Compound	Symmetry	Theory	Cell volume per atom [Å³/atom]	measured
AgInSb2Se4Te2Tl2	C2/m	r2SCAN	28.5	-
HTeTh	P4/nmm	r2SCAN	21.3	-
Ge2Ni3	Pmma	r2SCAN	12.5	-
O2PdZn	P42/mmc	r2SCAN	12.2	-
KNbO2	P63/mmc	r2SCANh	12.5	-
RbBaHgAs	F-43m	r2SCAN+rVV10	32.9	-
Sc3Te4	R3m	r2SCAN+rVV10	28.7	-
Ca4Nb2O9	P3c1	r2SCAN	13.2	-
Te2O5 (ditellurium pentoxide)	P21	HSE06	14.4	volume = 13.85 Å³/atom (diffraction)
O13P2W3	Amm2	r2SCAN+rVV10	13.8	O13P2W3 (Pnma): volume = 13.77 Å³/atom (diffraction)
AlPd3Y4	Pmm2	r2SCAN	23.1	-
CoNi2Pt	P4/mmm	r2SCAN	12.0	-